First-principles data

Crystal  Symmetry  System  Theory  Result  experiment
L10 PtZn  -  -  DFT (PBEsol)  elastic modulus C13 174.7 GPa; elastic modulus C33 241.3 GPa; elastic modulus C44 91.02 GPa; ν_VRH 0.338; longitudinal sound velocity v_l (polycrystalline) 4.428 km/s; transverse sound velocity v_t of the polycrystalline aggregate 2.190 km/s  -
beta-tin Si  I41/amd  -  DFT (PBEsol)  elastic modulus C13 71.47 GPa; elastic modulus C33 191.9 GPa; elastic modulus C44 60.33 GPa; ν_VRH 0.297; longitudinal sound velocity v_l (polycrystalline) 7.795 km/s; transverse sound velocity v_t of the polycrystalline aggregate 4.188 km/s  Si (Fd-3m): longitudinal speed of sound 8.95 km/s (298 K, isotropic average from elastic moduli), transverse speed of sound 5.39 km/s (single crystal); Si (diamond, Fd-3m): Poisson's ratio 0.27 (single crystal, 300 K)
Zr2CN  P4/mmm  -  DFT-LDA  elastic modulus C13 112.7 GPa; elastic modulus C33 571.5 GPa; elastic modulus C44 166.7 GPa; ν_VRH 0.213; longitudinal sound velocity v_l (polycrystalline) 8.490 km/s; transverse sound velocity v_t of the polycrystalline aggregate 5.128 km/s  -
ZrWC2  P-6m2  -  DFT (PBEsol)  elastic modulus C13 163.4 GPa; elastic modulus C33 628.3 GPa; elastic modulus C44 124.2 GPa; direction-averaged ω_p 3.477 eV; unscreened plasma energy in the basal plane 2.872 eV; intraband plasma energy for polarisation parallel to the c axis 4.448 eV  -
Zr2N2S  P-3m1  +2% biaxial strain in the (0001) plane  DFT (PBEsol)  elastic modulus C13 93.86 GPa; elastic modulus C33 241.7 GPa; elastic modulus C44 99.31 GPa; elastic strain energy 11.79 meV atom⁻¹; ⟨σ_∥⟩ (tension positive) 6.442 GPa; ν_VRH 0.273  -
ScInGaN3  P3m1  -  DFT (PBEsol)  elastic modulus C13 101.1 GPa; elastic modulus C33 397.4 GPa; elastic modulus C44 94.34 GPa; ν_VRH 0.280; longitudinal sound velocity v_l (polycrystalline) 7.109 km/s; transverse sound velocity v_t of the polycrystalline aggregate 3.928 km/s  -
TiNb3  P4/mmm  -  DFT (PBEsol)  elastic modulus C13 131.1 GPa; elastic modulus C33 210.6 GPa; elastic modulus C44 3.47 GPa; direction-averaged ω_p 7.184 eV; unscreened plasma energy in the basal plane 7.398 eV; intraband plasma energy for polarisation parallel to the c axis 6.735 eV  -
beta1-NiZn  -  -  DFT (PBEsol)  elastic modulus C13 157.4 GPa; elastic modulus C33 200.7 GPa; elastic modulus C44 120.6 GPa; ν_VRH 0.320; longitudinal sound velocity v_l (polycrystalline) 5.454 km/s; transverse sound velocity v_t of the polycrystalline aggregate 2.804 km/s  -
TiHfC2  P4/mmm  -  DFT (PBEsol)  elastic modulus C13 107.5 GPa; elastic modulus C33 552.6 GPa; elastic modulus C44 169.5 GPa; ν_VRH 0.205; longitudinal sound velocity v_l (polycrystalline) 7.354 km/s; transverse sound velocity v_t of the polycrystalline aggregate 4.478 km/s  -
dhcp Ag  -  -  DFT (PBEsol)  elastic modulus C13 82.45 GPa; elastic modulus C33 194.3 GPa; elastic modulus C44 30.18 GPa; direction-averaged ω_p 8.956 eV; unscreened plasma energy in the basal plane 8.931 eV; intraband plasma energy for polarisation parallel to the c axis 9.005 eV  Ag (Fm-3m): plasma energy 9.2 eV (Drude plasma energy), plasma energy 9.2 eV (Drude fit with constant interband permittivity); Ag (phase not stated): plasma energy 9.01 eV (Drude fit to measurements, epsilon infinity taken as 1)
AgAl  I41/amd  -  DFT (PBEsol)  elastic modulus C13 75.92 GPa; elastic modulus C33 162.8 GPa; elastic modulus C44 8.14 GPa; ν_VRH 0.436; longitudinal sound velocity v_l (polycrystalline) 4.192 km/s; transverse sound velocity v_t of the polycrystalline aggregate 1.414 km/s  -
BeZnS2  P3m1  +2% uniaxial strain along [0001]  DFT (PBEsol)  elastic modulus C13 39.18 GPa; elastic modulus C33 182.6 GPa; elastic modulus C44 37.77 GPa; elastic strain energy 3.305 meV atom⁻¹; axial stress under uniaxial loading (tensile positive) 3.373 GPa; ν_VRH 0.266  -
rhombohedral perovskite LaAlO3  -  at 9 GPa  DFT (PBEsol)  elastic modulus C13 127.7 GPa; elastic modulus C33 471.2 GPa  LaAlO3 (R-3c) at ambient pressure: C13 93 GPa (Brillouin scattering and ultrasound), C33 411 GPa (Brillouin scattering and ultrasound)
SrAlGeH  P3m1  -  DFT (PBEsol)  elastic modulus C13 23.36 GPa; elastic modulus C33 60.50 GPa; elastic modulus C44 43.26 GPa; ν_VRH 0.184; longitudinal sound velocity v_l (polycrystalline) 5.113 km/s; transverse sound velocity v_t of the polycrystalline aggregate 3.183 km/s  -
BaAlGeH  P3m1  +2% biaxial strain in the (0001) plane  DFT (PBEsol)  elastic modulus C13 22.39 GPa; elastic modulus C33 56.19 GPa; elastic modulus C44 42.40 GPa; elastic strain energy 6.593 meV atom⁻¹; ⟨σ_∥⟩ (tension positive) 2.529 GPa; ν_VRH 0.166  -
NiAs-type NiSb  -  -  AM05  elastic modulus C13 92.78 GPa; elastic modulus C33 194.1 GPa; elastic modulus C44 74.93 GPa; ν_VRH 0.310; longitudinal sound velocity v_l (polycrystalline) 4.792 km/s; transverse sound velocity v_t of the polycrystalline aggregate 2.513 km/s  -